First-principles data

Al1 Ga1 Sb2 (R3m), (112̄0) surface, 8.7 Å film; DFT-LDA; calculated electronic band gap 0.63 eV
Ge3 O8 Si1 (P2/m); GLLB-SC; calculated electronic band gap 4.39 eV
Pt1 Se2 Te2 V1 (Cm); optB88-vdW; calculated electronic band gap 0.00 eV
Cd1 S2 Zn1 (P3m1), (112̄0) surface, 7.9 Å film; HSE03; calculated electronic band gap 3.09 eV
Nb3 Ta1 (Fm3̄m), (110) surface, 11.7 Å film; DFT (PBEsol); calculated electronic band gap 0.00 eV
Mg1 O2 Zn1 (P3m1), (112̄0) surface, 6.6 Å film; HSE06@PBE; calculated electronic band gap 3.92 eV; vs experimental value: Mg1 O2 Zn1 (alloy, P63mc): band gap = 4.5 eV (film)
Bi2 K1 Li1 O6 (R32); HSE06@PBE; calculated electronic band gap 0.88 eV
GeSi3 (R3m), (11-20) surface, 5.8 Å film, hydrogen-capped; PBE0@PBE; calculated electronic band gap 2.80 eV
C3 Hf4 N1 (R3̄m), (112̄0) surface, 8.2 Å film; DFT (PBE); calculated electronic band gap 0.00 eV
N5 Sc3 Y2 (I4/mmm), (110) surface, 9.3 Å film; DFT (PBEsol); calculated electronic band gap 0.00 eV
Rb1 Sm1 Te2 (R3̄m); WC; calculated electronic band gap 0.00 eV
MnFe (P4/mmm), (101) surface, 7.9 Å film; DFT (PBEsol) (remark: doubtful); calculated electronic band gap 0.00 eV
Bi2 S1 Te2 (R3̄m), two-dimensional structure, 1 layer; DFT-LDA; calculated electronic band gap 0.88 eV; vs experimental value: bulk Bi2 S1 Te2 (R-3m): band gap = 0.22 eV (polycrystal, from the Seebeck coefficient against temperature)
Bi1 Sb1 Te3 (R3m), two-dimensional structure, 2 layers; PBE0@PBE; calculated electronic band gap 1.14 eV
SiGe (Cm), (010) surface, 6.0 Å film, hydrogen-capped; HSEsol; calculated electronic band gap 2.10 eV; vs experimental value: Si0.5Ge0.5 (alloy, amorphous): optical gap = 1.45 eV (film, hydrogenated a-Si,Ge:H, about 50 at.% Ge, glow discharge, Tauc plot)
Co1 In2 N2 Ti5 (I4/mmm); HSE06 hybrid DFT (remark: not the ground state); calculated electronic band gap 0.00 eV
MgO (magnesium monoxide) (Fm3̄m); GW (G0W0@PBEsol); calculated electronic band gap 7.00 eV; vs experimental value: band gap = 7.8 eV (direct)
Ga1 In3 Se3 Te1 (Cm), two-dimensional structure, 1 layer; HSE06@PBE; calculated electronic band gap 2.31 eV
Fe (elemental iron) (Fm3̄m), (001) surface, 13.6 Å film; r2SCAN meta-GGA (remark: doubtful); calculated electronic band gap 0.00 eV; vs experimental value: bulk Fe (Im-3m): band gap = 0 eV (a metal, no gap)
AuCuBi (P4/nmm), (100) surface, 10.5 Å film; DFT (PBE); calculated electronic band gap 0.00 eV
Al2 Ga1 In1 O6 (R3); HSE06@PBE; calculated electronic band gap 4.48 eV
As2 Ga3 P1 (Imm2); PBE0@PBE; calculated electronic band gap 2.03 eV
Al1 O7 Sc1 Si2 (C2); MS2; calculated electronic band gap 5.09 eV
NaBiO2 (C2/c), (001) surface, 4.8 Å film; HSE06 hybrid DFT; calculated electronic band gap 3.48 eV